{"formula": "ordered ZrS₁.₈Se₀.₂", "sg": "No. 156", "xc": "HSE06@PBE", "calculated smallest direct gap [eV]": 2.066}
{"formula": "SiO₂", "sg": "No. 180", "case": "-2% isotropic strain within the (0001) plane", "xc": "non-SCC DFTB (tight binding)", "volume [Å³ per atom]": 12.8, "observed": "unstrained SiO2 (P6222): volume = 13.23 Å³/atom (diffraction)"}
{"formula": "Sn₂GeSeTe₂", "sg": "No. 164", "case": "-0.8% isotropic strain within the (0001) plane", "xc": "PBEsol", "remark": "doubtful", "energy relative to the unstrained cell [meV/atom]": 0.842}
{"formula": "Y₂MnSe₄", "sg": "No. 227", "xc": "PBE", "remark": "without LO-TO splitting", "top optical phonon [cm⁻¹]": 225}
{"formula": "GaAlP2", "sg": "R3m", "case": "+2.4% shear strain between [0001] and [1-100]", "xc": "PET-OMat-S (machine-learned potential)", "lowest optical phonon at the zone centre (negative if imaginary) [cm⁻¹]": 73.64}
{"formula": "In₂AlP₂As", "sg": "No. 156", "xc": "revTPSS", "calculated smallest direct gap [eV]": 0.834}
{"formula": "CdTe", "case": "-1.2% axial strain in the [110] direction", "xc": "r2SCAN", "volume [Å³ per atom]": 35.1, "observed": "unstrained CdTe (F-43m): volume = 34.01 Å³/atom (diffraction)"}
{"formula": "Ta2WC3", "sg": "P-3m1", "xc": "PET-OMat-S (machine-learned potential)", "shear modulus (Hill average) [GPa]": 169.2, "Young's modulus (Hill average) [GPa]": 435.3, "elastic constant C11 [GPa]": 554.1, "elastic constant C12 [GPa]": 210.9, "elastic constant C13 [GPa]": 259.2, "elastic constant C33 [GPa]": 490.2}
{"formula": "RbAg₄In₆", "sg": "No. 187", "case": "pressurized to 2 GPa", "xc": "PET-OMat-S (machine-learned potential)", "volume [Å³ per atom]": 24.2}
{"formula": "rutile SnO₂", "xc": "RPBE", "volume [Å³ per atom]": 12.9, "observed": "volume = 11.92 Å³/atom (diffraction)"}
{"formula": "In₂Ga₂P₃As", "sg": "No. 160", "xc": "PBEsol", "volume [Å³ per atom]": 23.4}
{"formula": "ScTe", "sg": "P63/mmc", "case": "started as P63/mmc", "xc": "PET-OMAD-S (machine-learned potential)", "energy of formation [eV per atom]": -1.23}
{"formula": "Ge₁₁Si", "sg": "No. 8", "case": "-0.5% isotropic strain within the (010) plane", "xc": "PBEsol", "energy relative to the unstrained cell [meV/atom]": 0.631, "mean in-plane stress, positive in tension [GPa]": -0.835}
{"formula": "zinc-blende TiC", "xc": "PBEsol", "calculated smallest direct gap [eV]": 0.387}
{"formula": "hcp Y", "xc": "r2SCAN", "density of states within about 0.2 eV of the Fermi level [states/eV per atom]": 1.876, "mean Fermi velocity [10⁵ m/s]": 2.779}
{"formula": "Ag2PbGeTe4", "sg": "Ama2", "xc": "r2SCAN", "calculated band gap [eV]": 0.82}